Simulation summary

formula	symmetry	system	functional	remark	result	expt.
BiTaSe₄	Cm	two-dimensional structure, 2-layer stack	PBE+D3(BJ)	-	work function 5.5 eV	-
ScGaN₂(10-10)	R-3m	t_film = 5.4 Å	SCAN	doubtful: the cells may differ in a second way, such as a distortion that only some of them made, so their differences needn't come from the stated change	theoretical smallest direct gap 1.060 eV	-
hexagonal CdSe(10-10)	-	t_film = 3.7 Å	PBE	doubtful: it includes the strain energy of another functional's geometry	surface energy 0.2 J/m²	-
Si₃GeSn₂(11-20)	P3m1	6.2 Å layer with hydrogen surface passivation	SevenNet-0 (machine-learned potential)	-	surface energy relative to the bulk and H2 molecules 0.123 J/m²	-
ferroelectric LiTaO₃	R3c	-	MACE-MPA-0+D3(BJ) (machine-learned potential)	-	volume 11 Å³ per atom	volume = 10.56 Å³/atom (diffraction)
CdZnSeTe(11-20)	R3m	t_film = 19.7 Å	HSE06@PBE	-	theoretical smallest direct gap 1.722 eV	-
GaAl2	C2/m	(001) surface, 14.1 Å film	PBE	-	mean distance to the nearest neighbour 2.868 Å; distance between the film's outermost nuclei 12.03 Å; shortest distance between two atoms 2.842 Å	-
WNb	Cmmm	-	WC	doubtful: it includes the strain energy of another functional's geometry	energy of formation -0.1 eV per atom	-
LiMnRhO₄	Imma	-	PBEsol+U	-	largest spin moment on one atom 3.127 μB	-
Co₃Si(0001)	P6₃/mmc	t_film = 5.9 Å	r2SCAN+rVV10	-	work function 5.0 eV	-
Ag₃Sb	Pmmn	neutral V_Ag defect (site 1 of 2), periodic cell with 32 atoms	PBE	-	mean outward shift of the defect site's first shell of neighbours -0.025 Å; largest shift of a host atom 0.079 Å	-
MnZnBr₄	P2/m	two-dimensional structure, 1 monolayer	rev-vdW-DF2	-	electron affinity 4.7 eV	-
anatase-type IrO₂	-	neutral Irᵢ defect, supercell size: 30 atoms, chemical potential limit: O-rich	MACE-MPA-0 (machine-learned potential)	-	defect formation energy 5.6 eV	-
Ta₃Nb₂VC₃	P3m1	Sc_Nb defect (site 1 of 2), 1 out of 8	MACE-MPA-0 (machine-learned potential)	-	substitution energy 0.2 eV	-
PbGeS₃	P2₁/c	two-dimensional structure, 1 monolayer	HSE06@PBE	-	theoretical smallest direct gap 3.107 eV	bulk PbGeS3 (monoclinic, P21/c): band gap = 2.57 eV
CuInAl(110)	F-43m	t_film = 10.8 Å	LDA	-	theoretical band gap 0.0 eV	-
body-centered cubic Ta	-	-	EAM (force field)	-	bulk modulus 192 GPa	bulk modulus = 194 GPa (bcc, isothermal, Birch-Murnaghan fit, static compression)
In₂AlP₂As(100)	Imm2	t_film = 6.2 Å	PBE	-	electron affinity 4.6 eV	-
SnGe₄C	P3m1	-	PET-MAD-S 1.6 (machine-learned potential)	-	volume 21 Å³ per atom	-
CaCoNiAs₂(100)	I-4m2	t_film = 4.0 Å	PET-OMat-S (machine-learned potential)	-	surface energy 0.7 J/m²	-
β-PtI₂(001)	-	t_film = 6.7 Å	MACE-MPA-0+D3(BJ) (machine-learned potential)	-	surface energy 0.6 J/m²	-
D022 TaPd3	I4/mmm	(100) surface, 3.9 Å film	LDA	-	work function 5.3 eV	-
Au₂AgSn	Cmcm	-	r2SCAN+D3(BJ)	-	density of states within about 0.2 eV of the Fermi level 0.272 states/eV per atom	-
L10 NiFe(110)	P4/mmm	t_film = 8.7 Å	RPBE	-	net moment 1.7 μB per atom	-